DFT results

According to HSE06@PBE, BeZnSeTe (P3m1) (+3% biaxial strain in (0001), no Poisson relaxation) has a calculated minimum direct band gap of 2.058 eV. At the vdW-DF level, PbF2 (Fm-3m) (-1.2% (001) biaxial strain) shows a mean atomic volume of 18.5 Å³ per atom. Measurements on unstrained PbF2 (Fm-3m) find a volume of 18.02 Å³/atom (diffraction). At the PBE+D3 level, CsH2SbO4 (P21) (-1.5% (001) biaxial strain) (remark: doubtful) shows an orientationally averaged effective hole mass (harmonic average) of 7.736 m_0. At the DFT-PBEsol level, In4GaAlSb6 (P3m1) (remark: doubtful) shows an isotropic shear modulus μ (Hill approximation) of 18.79 GPa, a Young's modulus E in the Hill approximation of 49.48 GPa, a C11 of 69.59 GPa, a C12 of 40.60 GPa, a C13 of 23.30 GPa and a C33 of 91.48 GPa. According to rev-vdW-DF2, TaHfS2Se2 (P-6m2) (fixed TaMoS2Se2 cell) has a DOS within ~0.2 eV of E_F of 0.593 states/eV per atom. At the DFT-PBEsol level, a 2D form of GeGa2Te4 (remark: doubtful) shows a workfunction of 4.84 eV. At the PET-OMat-S (machine-learned potential) level, Si2GeN4 (P21/m) (-2.4% (100) biaxial strain) shows a ΔE vs. the undeformed cell of 17.83 meV atom⁻¹ and a mean in-plane stress (negative in compression) of -10.85 GPa. At the DFT-PBEsol level, ordered AlAs0.5Sb0.5 (P3m1) (-1% (0001) biaxial strain) shows an a-axis lattice constant of 4.135 angstrom, a c of 6.924 angstrom, a density of 4.061 g/cc, an average nearest-neighbour interatomic distance of 2.511 angstrom, a minimum first-shell distance around Sb of 2.600 angstrom and a maximum first-shell bond length around antimony of 2.665 angstrom. At the DFT-PBE level, HfW2O6 (C2) shows a formation energy from the elements of -2.16 eV atom⁻¹. According to MACE-MPA-0 (machine-learned potential), a 2D form of HfSe3 (remark: without LO-TO splitting) has an ω_max(Γ) of 208 cm^-1. According to DFT-PBE, BaCu3O4 (Cmmm) (+2% (001) biaxial strain) has a mean atomic volume of 15.8 Å³ per atom. Measurements on unstrained BaCu3O4 (Cmmm) find a volume of 14.97 Å³/atom (diffraction). At the SevenNet-0 (machine-learned potential) level, PbNaO2 (P4/mmm) shows a mean atomic volume of 14.2 Å³ per atom. According to PBE+U, BiNi7O12 (Cm) has an a-axis lattice constant of 10.31 angstrom, a lattice parameter b of 7.329 angstrom, a c of 7.323 angstrom and a lattice parameter β (conventional cell) of 134.5 °. At the revPBE level, Li2AuAlN2 (Pmn21) shows a mean atomic volume of 12.4 Å³ per atom. At the DFT-PBE level, AlGaV2Se8 (C2) (+1.5% biaxial strain in the (001) plane) (remark: doubtful: it includes the strain energy of another functional's geometry) shows a ΔE vs. the undeformed cell of -5.598 meV atom⁻¹. At the DFT-PBE level, TaVWC3 (Imm2) shows a formation energy from the elements of -0.31 eV atom⁻¹. According to r2SCAN+rVV10, SnC (Imm2) has a DOS within ~0.2 eV of E_F of 0.249 states/eV per atom. At the PET-OMAD-S (machine-learned potential) level, TaW4CN4 (P-6m2) (+1% (0001) biaxial strain) shows a ΔE vs. the undeformed cell of 3.661 meV atom⁻¹ and a mean in-plane stress (negative in compression) of 5.658 GPa. At the DFT-r2SCAN level, a 2D form of CdTeMoO6 shows a CBM depth below vacuum of 4.74 eV. According to vdW-DF-cx, GePbO2 (P4mm) has a mean atomic volume of 16.3 Å³ per atom. According to DFT-r2SCAN, MnZnO3 (R32) (+3% (0001) biaxial strain) has a largest atomic spin magnetic moment of 2.458 μ_B. At the DFT-PBEsol level, NbMoN2 (R-3m) shows a calculated band gap of 0.00 eV. At the DFT-r2SCAN level, LiNbO3-type MnTiO3 (pressure: 2 GPa) shows a total magnetic moment per atom of 0.00 μB per atom. According to PBE+D3, InGa2As2Sb (P3m1) (+2% (10-10) biaxial strain) (remark: doubtful: the gap is so narrow that the bands may be crossed or inverted) has a calculated minimum direct band gap of 0.089 eV.